Simulation summary

With DFT-LDA, we obtain for an ultrathin sheet of MgI<sub>2</sub> an ionization potential of 6.47 eV.
Calculations on the N<sub>i</sub><sup>0</sup> defect in willemite-II Si<sub>3</sub>N<sub>4</sub> (supercell of 56 atoms, under nitrogen-rich conditions) with DFT (PBEsol) yield a formation energy of 4.50 eV.
With DFT (PBE), we obtain for Al<sub>3</sub>GaIn<sub>2</sub>P<sub>6</sub> (Cm, no. 8) a D<sub>calc</sub> of 3.469 g/cm3, a mean distance to the closest neighbouring atom of 2.408 Å, a unit-cell edge length a of 6.924 Å, a b lattice parameter of 12.00 Å, a unit cell dimension c of 6.919 Å and a conventional unit cell angle β of 109.5 degrees.
With DFT (PBEsol), we obtain for Zr<sub>3</sub>HfO<sub>8</sub> (I-42m, no. 121) a formation energy of -3.57 eV per atom.
Calculations on a sheet of Sb2Se2Te (R-3m) (2 layers) with revPBE+D3(BJ) yield a cleavage energy E<sub>cl</sub> of 0.65 J/m².
With AM05, we obtain for TaHfSi<sub>4</sub> (Pmma, no. 51) a near-Fermi-level density of states (DOS, window half-width ≈ 0.4 eV) of 0.381 states/eV per atom.
Calculations on an ultrathin sheet of Pt<sub>3</sub>Te<sub>2</sub> (I4/mmm, no. 139) (1L nanosheet) with PBE+D3(BJ) yield a cleavage energy E<sub>cl</sub> of 0.75 J/m².
In experiments on ZnTe (P63mc), the band gap is 2.3 eV (nanostructure, micro-photoluminescence of single nanowires at room temperature). With HSE06@PBE, we obtain for hexagonal ZnTe (P6<sub>3</sub>mc, no. 186) a computed lowest direct bandgap of 2.233 eV.
Calculations on S substituting for Se (site 1 of 4) in NbW2MoSe8 (Pmm2) (1 in 16) with r2SCAN+D3(BJ) yield a near-Fermi-level density of states (DOS, window half-width ≈ 0.4 eV) of 0.258 states/eV per atom.
Calculations on the (11-20) AlTi<sub>2</sub>C MAX phase surface (t<sub>film</sub> = 7.6 Å) with DFT (PBEsol) yield a specific surface energy of 2.68 J/m².
With DFT (PBEsol), we obtain for the (111) In<sub>3</sub>La surface (Pm-3m, no. 221) (t<sub>film</sub> = 11.1 Å) a near-Fermi-level density of states (DOS, window half-width ≈ 0.2 eV) of 0.549 states/eV per atom.
Calculations on the (010) GaIn<sub>2</sub>YN<sub>4</sub> surface (Cm, no. 8) (t<sub>film</sub> = 7.1 Å) with r2SCAN+D3(BJ) yield an ionization potential of 4.61 eV.
Calculations on the (100) surface of PbSn (Pmma) (7.1 Å film) with PBE+SOC (remark: doubtful: it includes the strain energy of another functional's geometry) yield a specific surface energy of 0.33 J/m².
Experimentally, GaTe0.5Se0.5 (alloy, monoclinic, C2/m) has a band gap of 1.8 eV (nanostructure, photoluminescence). Calculations on Ga<sub>2</sub>TeSe (P-3m1, no. 164) with r2SCAN+D3(BJ) yield a computed band gap of 0.75 eV.
With DFT (PBEsol), we obtain for the (010) surface of WMn (Cmmm) (10.7 Å film) a work function Φ of 4.85 eV.
Calculations on As substituting for O (site 3 of 3) in Sn3GeO8 (Immm) (1 in 16) with r2SCAN+D3(BJ) (remark: doubtful) yield a net spin magnetic moment per cell of 0.406 μB and a largest single-site spin moment (m<sub>max</sub>) of 0.061 μB.
Calculations on Pb<sub>4</sub>In<sub>3</sub>MgNa<sub>8</sub> (P-6m2, no. 187) with DFT (PBE) yield a D<sub>calc</sub> of 4.725 g/cm3, a mean distance to the closest neighbouring atom of 3.212 Å, a unit-cell edge length a of 5.263 Å, a unit cell dimension c of 20.24 Å, an average bond length from Mg to its 3 closest atoms of 3.038 Å and an average bond length from In to its 3 closest atoms of 3.124 Å.
With DFT (r2SCAN), we obtain for O substituting for N (next to 3 Mg and 1 Sn) in MgSnN2 (R3m) (1 in 14) a computed occupied-unoccupied gap of 0.000 eV.
Calculations on the V<sub>F</sub><sup>0</sup> defect in ReO3-type AlF<sub>3</sub> (calculated in a cell of 32 atoms) with DFT (r2SCAN) yield a largest single-site spin moment (m<sub>max</sub>) of 0.076 μB.
With DFT (r2SCAN), we obtain for the (010) surface of Pt2SSe2Te (Cm) (7.6 Å film) a work function Φ of 5.12 eV.
Calculations on the (11-20) Si<sub>2</sub>CGe surface (P3m1, no. 156) (t<sub>film</sub> = 6.8 Å) with DFT-LDA (remark: doubtful: it includes the strain energy of another functional's geometry) yield a specific surface energy of 0.55 J/m².
With DFT-LDA, we obtain for the (11-20) surface of HfWCN (P3m1) (5.9 Å film) (remark: doubtful: it includes the strain energy of another functional's geometry) a specific surface energy of 3.37 J/m².
Calculations on Ni<sub>2</sub>Co (P-3m1, no. 164) with vdW-DF yield a net spin moment of 0.98 μ_B/atom.
Calculations on NbTaAs<sub>2</sub> (Cm, no. 8) with DFT (r2SCAN) yield a mean atomic volume of 17.5 Å³ per atom.